First-principles data

[HSE06] tetragonal AlMg2AgTe4 (space group I-42m), under 1.5 GPa pressure: calculated minimum direct energy gap = 2.786 eV
[r2SCAN] monoclinic ordered Zr0.5Ti0.5Si (space group P21/m): EPC constant λ = 0.139, electronic mean free path at T = 300 K = 14.89 nm
[r2SCAN+D3(BJ)] monoclinic PtHf2Se3STe2 (space group Cm), (001) in-plane biaxial strain of +3%: calculated minimum direct energy gap = 0.843 eV
[PBEsol] monoclinic Sn3Se2Te (space group P21/m): Voigt–Reuss–Hill shear modulus = 31.06 GPa, Hill-averaged Young's modulus = 77.79 GPa, Hill-averaged Poisson ratio = 0.252, polycrystalline longitudinal sound velocity = 3.831 km/s, transverse wave speed cT in a polycrystalline solid = 2.205 km/s, θD from elastic constants = 240.7 K
[r2SCAN] hexagonal diamond silicon (space group P63/mmc), -0.5% uniaxial deformation along [0001]: strain-induced change in total energy = 0.345 meV/atom, uniaxial tensile stress (negative in compression) = -1.101 GPa
[r2SCAN] cubic SnIrSc (space group F-43m): ΔEf = -0.80 eV/atom
[EAM (force field)] cubic AlAg (space group P213) (remark: without LO-TO splitting): highest phonon wavenumber at q = 0 (without LO–TO splitting) = 263 1/cm
[PBEsol] tetragonal SnHgAg2Se4 (space group I-42m): V/N = 27.3 Å³/atom; vs lab value: SnHgAg2Se4 (Pmn21): volume = 27.13 Å³/atom (diffraction)
[LDA] rhombohedral ordered YTe0.5Se0.5 (space group R3m), +1.5% uniaxial deformation along [11-20]: DOS near EF (about ±0.2 eV) = 0.208 states/eV per atom
[PET-OMat-S+D3(BJ) (machine-learned potential)] rhombohedral ThSrBr6 (space group R-3), (0001) in-plane biaxial strain of -2%: strain-induced change in total energy = 2.343 meV/atom, mean in-plane normal stress in the tension-positive convention = -0.551 GPa
[PBEsol] CdGa2SiAs4 (space group I-42m): effective mass of electrons = 0.03 m_0
[r2SCAN+D3(BJ)-ATM] Ba2SbNbO6 (space group C2/m) (remark: doubtful): hole conductivity effective mass (directional harmonic mean) = 0.307 m_0
[PET-OMAD-S (machine-learned potential)] orthorhombic PbSi7 (space group Cmm2): V/N = 23.3 Å³/atom
[PBEsol] monoclinic HfLi2K2Se4 (space group C2/m) (remark: doubtful): mean electronic dielectric constant ε∞ = 6.253, n_avg (long-wavelength limit, mean over directions) = 2.501
[LDA] monoclinic ordered Ga0.75Al0.25As (space group Cm): calculated band gap Eg = 0.16 eV; vs lab value: Ga0.75Al0.25As (alloy, F-43m): band gap = 1.81 eV (film, 300 K, direct, reflectivity)
[PBEsol] orthorhombic GaInFeMn (space group Pmmm): ΔEf = 0.13 eV/atom
[r2SCAN] trigonal IrRuMoO6 (space group P3m1), under biaxial strain of +1% in the (0001) plane, other dimensions fixed: DOS near EF (about ±0.2 eV) = 0.248 states/eV per atom, DOS spin polarization near EF = 11.68 %, maximum spin magnetic moment on a single atom = 1.378 μB, strain-induced change in total energy = 4.190 meV/atom, mean in-plane normal stress in the tension-positive convention = 6.763 GPa
[HSE06] tetragonal Sn2YZn (space group P4/mmm), at the lattice parameters of MgYSn2: calculated band gap Eg = 0.00 eV
[SOGGA] rhombohedral Al7N2P4As (space group R3m): calculated band gap Eg = 0.00 eV
[r2SCAN] tetragonal CoLaGe (space group P4/nmm): DOS near EF (about ±0.4 eV) = 0.644 states/eV per atom, DOS spin polarization near EF = -17.12 %, maximum spin magnetic moment on a single atom = 1.462 μB
[PET-OMat-S (machine-learned potential)] hexagonal SnCrO2 (space group P63/mmc), (11-20) in-plane biaxial strain of +0.75%: V/N = 14.1 Å³/atom
[HSEsol] hexagonal AlAuHf (space group P63/mmc): DOS near EF (about ±0.2 eV) = 0.447 states/eV per atom
[BEEF-vdW] Cd2AgZn (space group Pm) (remark: doubtful): mean carrier speed at the Fermi energy = 10.88 10⁵ m/s
[HSE06] tetragonal Mg4PbSeTe4 (space group I4/mmm), under 2 GPa pressure: calculated band gap Eg = 0.90 eV